Simulation summary

r²SCAN, from the Fermi surface predicts that InMgS2 (space group Fd-3m, #227) has a mean plasma frequency of 3.60 eV.
r²SCAN, from the Fermi surface predicts that Ti3HfN (space group Pmn21, #31) has a mean plasma frequency of 1.91 eV.
r²SCAN, from the Fermi surface gives Zn2AuMg (space group F-43m, #216) a mean plasma frequency of 8.81 eV.
r²SCAN+rVV10, from the Fermi surface gives Sn2SbAs3 (space group Imm2, #44) a mean plasma frequency of 6.99 eV.
r²SCAN+rVV10, from the Fermi surface predicts that Sn2As (space group P-3m1, #164) has a mean plasma frequency of 8.62 eV.
r²SCAN, from the Fermi surface gives Nb11Ta7Te24 (space group P2/m, #10) a mean plasma frequency of 1.85 eV.
r²SCAN, from the Fermi surface gives ZnAg4Pt2 (space group I4/mmm, #139) a mean plasma frequency of 7.63 eV.
r²SCAN+rVV10, from the Fermi surface gives AuSn2 (space group P-3m1) a mean plasma frequency of 8.82 eV.
r²SCAN, from the Fermi surface predicts that In3SnN4 (space group P-43m) has a mean plasma frequency of 3.43 eV.
r²SCAN+rVV10, from the Fermi surface gives Y3SbTe2 (space group Immm) a mean plasma frequency of 4.70 eV.
r²SCAN, from the Fermi surface predicts that Cu3Ag (space group P4/nmm) has a mean plasma frequency of 8.62 eV.
r²SCAN, from the Fermi surface gives PtZn4 (space group Im-3m) a mean plasma frequency of 1.22 eV.
r²SCAN, from the Fermi surface predicts that ZrScN2 (space group P4/mmm, #123) has a mean plasma frequency of 6.53 eV.
r²SCAN+rVV10, from the Fermi surface gives PdCa6Si2 (space group P-62m, #189) a mean plasma frequency of 1.52 eV.
r²SCAN, from the Fermi surface gives hafnium(III) nitride (space group P63/mmc, #194) a mean plasma frequency of 2.55 eV. Experimentally, HfN (Fm-3m) has a plasma energy of 8.09 eV (film, 295 K, Drude-Lorentz fit to published optical spectra).
r²SCAN, from the Fermi surface predicts that SnY (space group Cmcm, #63) has a mean plasma frequency of 3.66 eV.
r²SCAN, from the Fermi surface predicts that Nb3InS6 (space group P6322, #182) has a mean plasma frequency of 2.05 eV.
r²SCAN, from the Fermi surface predicts that MgScZr2N4 (space group I-4m2) has a mean plasma frequency of 4.72 eV.
r²SCAN, from the Fermi surface gives Ta2O3F3 (space group R-3m, #166) a mean plasma frequency of 3.51 eV.
r²SCAN, from the Fermi surface predicts that Cd3Ag (space group P-6m2, #187) has a mean plasma frequency of 7.75 eV.
r²SCAN, from the Fermi surface predicts that Sn3GaSb4 (space group Pm-3m, #221) has a mean plasma frequency of 7.62 eV.